DFT (PBE) run on Na2PtO2 (Immm), (010) surface, 9.3 Å film finished: CBM depth below vacuum = 2.80 eV
DFT (r2SCAN) run on NiAgIn (P3m1) finished: lattice parameter along the a axis = 4.460 angstrom, c = 5.579 angstrom, volumetric mass density = 9.724 g/cm^3, avg. NN distance rNN = 2.688 angstrom, separation of the closest pair of atoms = 2.665 angstrom
DFT (PBE) run on Zn4TeSe3 (P-43m), neutral Te-on-Se antisite, 32-atom cell finished: mean radial displacement of the defect's first coordination shell (positive outward) = 0.131 angstrom, maximum change in position of a host atom = 0.131 angstrom
PBE+D3 run on InAl3Sb2As2 (C2), Si substituting for Sb, 1 in 8 finished: computed widest DOS gap near the Fermi level EF = 1.164 eV, computed energy of the lowest unoccupied state relative to the highest occupied state = 0.000 eV
HSE06@PBE run on GeSiO₄ (100) surface (No. 31), film thickness 8.3 Å finished: CBM depth below vacuum = 5.32 eV
DFT (r2SCAN) run on Sc2Ta2GaAs (F222), (110) surface, 9.1 Å film finished: surface energy σ = 1.84 J m⁻²
PBE+D3(BJ) run on WNbO₄ (No. 187), Bi(W), (0001)-oriented, in-plane biaxial strain of +1.5%, 1 of 4 sites doped finished: lattice parameter along the a axis = 2.935 angstrom, c = 9.812 angstrom, ⟨d⟩ from the doped site to its 6 NNs = 2.301 angstrom, relative change in volume per atom = 0.189 %
DFT (PBEsol) run on FeSb₂ (No. 58) finished: cell volume per atom = 19.3 Å³/atom; vs lab value: volume = 20.32 Å³/atom (diffraction)
DFT (PBEsol) run on ZnRu₂Si (110) surface (No. 123), film thickness 4.1 Å finished: surface energy σ = 2.36 J m⁻²
DFT (r2SCAN) run on InSc₃YN₅ (110) surface (No. 107), film thickness 4.6 Å finished: valence band maximum below the vacuum level = 3.35 eV
r2SCAN+rVV10 run on WTaS₃Te (No. 156) finished: average DOS within approximately ±0.4 eV of the Fermi level = 0.402 states/eV per atom
optB88-vdW run on Ru (311) surface (No. 225), film thickness 11.5 Å finished: average DOS within approximately ±0.2 eV of the Fermi level = 1.371 states/eV per atom
HSE06@PBE run on GeSi₅ (112̄0) surface (No. 156), 3.9 Å slab, dangling bonds saturated with H finished: CBM depth below vacuum = 2.68 eV
DFT (LDA) run on InGaAsSb (P3m1) finished: lattice parameter along the a axis = 4.253 angstrom, c = 7.087 angstrom
DFT (PBEsol) run on δ-HfN (001) surface, film thickness 9.1 Å finished: WF = 2.36 eV; vs lab value: HfN (Fm-3m): work function = 3.7 eV
DFT (PBEsol) run on ReFeTh₂B₈ (No. 38) finished: average DOS within approximately ±0.4 eV of the Fermi level = 0.383 states/eV per atom, spin polarisation of the electronic states near the Fermi level = 1.51 %, maximum atom-resolved spin moment = 1.067 Bohr magnetons, ThReB₄–ThFeB₄ mixing energy (Cmmm endmembers as reference) = 9.524 meV/atom
DFT (PBE) run on SnTiCo₂O₆ (No. 146) finished: magnetic moment per atom = 0.60 μB/atom
HSE06@PBE run on GeS₂ (No. 137) finished: computed smallest direct gap = 2.247 eV
DFT (PBE) run on Sn₂Ag (110) surface (No. 139), film thickness 9.1 Å finished: computed band gap Eg = 0.00 eV
revPBE run on MoP (P-6m2), (11-20) surface, 4.8 Å film finished: average DOS within approximately ±0.2 eV of the Fermi level = 0.413 states/eV per atom
TPSS run on B1 LuN (001) surface, film thickness 9.4 Å finished: valence band maximum below the vacuum level = 3.16 eV
DFT (PBEsol) run on TaC (P63mc), (10-10) surface, 8.8 Å film finished: WF = 4.57 eV; vs lab value: TaC (Fm-3m): work function = 3.7 eV (in vacuum, approximate)
DFT (PBEsol) run on Nb (111) surface, film thickness 7.5 Å (remark: doubtful: it includes the strain energy of another functional's geometry) finished: surface energy σ = 2.65 J m⁻²; vs lab value: Nb (Im-3m): mean surface energy = 2.1 J/m² (high temperature, printed temperature unit doubtful)
DFT (PBEsol) run on ScInO₃ (001) surface (No. 12), film thickness 19.7 Å finished: CBM depth below vacuum = 3.66 eV
hybrid DFT (HSE06) run on SnGe₃SSe₃ (No. 6) finished: computed widest DOS gap near the Fermi level EF = 1.211 eV, computed energy of the lowest unoccupied state relative to the highest occupied state = 1.211 eV
r2SCAN+rVV10 run on CdHf₂ (001) surface (No. 139), film thickness 20.6 Å finished: surface energy σ = 2.93 J m⁻²
DFT (PBEsol) run on cubic Rb₂Se (111) surface, film thickness 13.8 Å finished: CBM depth below vacuum = 1.31 eV
DFT (r2SCAN) run on m-ZrO₂ (010) surface, film thickness 7.9 Å finished: valence band maximum below the vacuum level = 3.85 eV
hybrid DFT (HSE06) run on MgSnIBr5, sheet (remark: doubtful: it includes the strain energy of another functional's geometry) finished: mixing energy relative to isostructural MgSnBr₆ and MgSnI₆ sheets = 2.567 meV/atom
PBE+D3(BJ) run on Sn₂WNbS₈ (No. 8), atomically thin sheet, 1L finished: avg. NN distance rNN = 2.452 angstrom, thickness excluding van der Waals radii = 3.239 angstrom, lattice parameter along the a axis = 6.204 angstrom, lattice constant b = 6.836 angstrom
PBE+D3(BJ) run on GaInS₂ (No. 156) finished: electron band mass = 0.16 mₑ
GFN1-xTB (tight binding) run on GeSi₃ (No. 1), Va(Si) (q = 0) (site 7 of 9), 24-site supercell finished: computed energy of the lowest unoccupied state relative to the highest occupied state = 0.000 eV